Computed values

Zr2TiVS8 (P-3m1), Cl substituting for S (site 1 of 4), 1 in 24 by HSE06+D3(BJ) (remark: doubtful: the cells may differ in a second way, such as a distortion that only some of them made, so their differences needn't come from the stated change) -> calculated widest gap near the Fermi level 0.532 eV, largest spin moment on one atom 1.204 μB
rhombohedral Al₃In₂P₃Sb₂ (R3m) by r2SCAN -> lattice constant a 4.175 Å, lattice constant c 51.64 Å
orthorhombic Co₂Si, germanium substitutional on cobalt (site 1 of 2), 1/16 substitution by r2SCAN (remark: doubtful: it includes the strain energy of another functional's geometry) -> substitution energy 1.23 eV
Ca2Pd3Sb2 (C2/m), (100) surface, 9.9 Å film by HISS (remark: doubtful: it includes the strain energy of another functional's geometry) -> surface energy 0.76 J/m²
orthorhombic SiS2 (Ibam), Mg substituting for Si, 1 in 12 by LDA (remark: doubtful: it includes the strain energy of another functional's geometry) -> substitution energy 1.93 eV
trigonal Sc₂S₃ (P3̄m1), isolated sheet, 1L by rMS-RPBEl -> electron affinity 4.72 eV
Sc5CoNi4 (P4/mmm), (110) surface, 6.6 Å film by HISS -> density of states within about 0.2 eV of the Fermi level 0.332 states/eV per atom, spin polarisation near the Fermi level 12.36 %, largest spin moment on one atom 1.653 μB
MgLaRhSi2 (I-4m2), (100) surface, 8.2 Å film by r2SCAN+SOC (remark: doubtful: it includes the strain energy of another functional's geometry) -> surface energy 1.41 J/m²
rhombohedral PdIr₂Fe(112̄0) slab (R3m), slab thickness = 8.1 Å by SOGGA (remark: doubtful: it includes the strain energy of another functional's geometry) -> surface energy 2.95 J/m²
Pb4SnSSe4 (I4/m) by HSE06 -> calculated band gap 0.54 eV
monoclinic TiBa₂O₄, cesium substitutional on barium (6-fold site), 1/8 substitution by HSE06 -> calculated widest gap near the Fermi level 3.310 eV, calculated gap between filled and empty levels 2.234 eV, net spin moment of the cell 1 μB, largest spin moment on one atom 0.474 μB
TmIr2 (Fd-3m) by PBEsol -> lattice constant a 7.458 Å [experiment: a = 7.478 Å (diffraction)]